DFT results

Fe8CuNi3 (P-3m1) / DFT (PBEsol) / lattice constant a 2.488 Å / lattice constant c 24.93 Å / density 8.528 g/cm³ / mean distance to the nearest neighbour 2.487 Å / shortest distance from Ni to its first shell of neighbours 2.485 Å / longest distance from Ni to its first shell of neighbours 2.489 Å
β-silicon nitride, pressure: 9 GPa / DFT (PBEsol) / lattice constant a 7.556 Å / lattice constant c 2.888 Å / density 3.263 g/cm³ / mean distance to the nearest neighbour 1.722 Å / shortest distance from N to its first shell of neighbours 1.719 Å / longest distance from N to its first shell of neighbours 1.728 Å [expt.: Si3N4 (P63/m) at ambient pressure: density 3.2 g/cm³ (ceramic, hot-pressed, >95% Si3N4); Si3N4 (hexagonal, P63/m) at ambient pressure: a = 7.608, c = 2.911 Å (298 K, hexagonal form with the shorter c axis)]
orthorhombic VWN2 (Pmm2), -0.8% uniaxial strain parallel to [001] / r2SCAN meta-GGA / lattice constant a 2.764 Å / lattice constant b 2.822 Å / lattice constant c 4.815 Å / density 11.62 g/cm³ / mean distance to the nearest neighbour 2.114 Å / shortest distance from V to its first shell of neighbours 2.109 Å
A15 V3Pb, +1.6% uniaxial strain parallel to [111] / DFT (PBE) / lattice constant a 5.022 Å / density 9.441 g/cm³ / mean distance to the nearest neighbour 2.585 Å / shortest distance from V to its first shell of neighbours 2.512 Å / longest distance from V to its first shell of neighbours 3.135 Å / mean transverse strain -0.746 % [expt.: unstrained V3Pb (A15, Pm-3n): a = 4.937 Å]
CaMnBi2 (P4/nmm), -1% biaxial strain in the (110) plane / DFT (PBEsol) / lattice constant a 4.435 Å / lattice constant c 10.43 Å / density 8.310 g/cm³ / mean distance to the nearest neighbour 2.981 Å / shortest distance from Mn to its first shell of neighbours 2.770 Å / longest distance from Mn to its first shell of neighbours 2.770 Å [expt.: unstrained CaMnBi2 (P4/nmm): a = 4.498, c = 11.069 Å (295 K, neutron powder diffraction)]
orthorhombic CaAl2HfO6 (Imm2), pressure: 6 GPa / DFT (PBEsol) / lattice constant a 5.160 Å / lattice constant b 7.321 Å / lattice constant c 5.119 Å / density 6.329 g/cm³ / mean distance to the nearest neighbour 1.922 Å / shortest distance from Hf to its first shell of neighbours 2.056 Å
monoclinic zinc metavanadate (C2), pressure: 5 GPa / DFT (PBEsol) / lattice constant a 9.128 Å / lattice constant b 3.476 Å / lattice constant c 6.420 Å / density 4.680 g/cm³ / mean distance to the nearest neighbour 1.738 Å / shortest distance from Zn to its first shell of neighbours 1.935 Å [expt.: ZnV2O6 (C2) at ambient pressure: density 4350 kg/m³]
Ag5AuIn2 (C222) / DFT (PBEsol) / lattice constant a 5.812 Å / lattice constant b 8.373 Å / lattice constant c 5.830 Å / density 11.31 g/cm³ / mean distance to the nearest neighbour 2.906 Å / shortest distance from Ag to its first shell of neighbours 2.906 Å
Si5C4Ge (I-4m2), +1.5% uniaxial strain along [001] / r2SCAN meta-GGA / lattice constant a 3.172 Å / lattice constant c 23.88 Å / density 3.609 g/cm³ / mean distance to the nearest neighbour 1.948 Å / shortest distance from Ge to its first shell of neighbours 2.324 Å / longest distance from Ge to its first shell of neighbours 2.324 Å
B2 ZrRu (Pm-3m), pressure: 10 GPa / DFT (PBEsol) / lattice constant a 3.183 Å / density 9.898 g/cm³ / mean distance to the nearest neighbour 2.757 Å / shortest distance from Ru to its first shell of neighbours 2.757 Å / longest distance from Ru to its first shell of neighbours 2.757 Å / change in volume -4.466 % [expt.: ZrRu (Pm-3m) at ambient pressure: a = 3.253 Å (diffraction)]
monoclinic ordered CoGe1.75Si0.25 (C2), +1.5% uniaxial strain parallel to [100] / DFT (PBE) / lattice constant a 11.00 Å / lattice constant b 5.619 Å / lattice constant c 5.619 Å / density 7.383 g/cm³ / mean distance to the nearest neighbour 2.447 Å / shortest distance from Si to its first shell of neighbours 2.426 Å
Ba2ZrPbO6 (P4/mmm), +2% uniaxial strain along [110] / DFT (PBEsol) / lattice constant a 4.270 Å / lattice constant c 8.411 Å / density 7.246 g/cm³ / mean distance to the nearest neighbour 2.280 Å / shortest distance from O to its first shell of neighbours 2.054 Å / longest distance from O to its first shell of neighbours 2.151 Å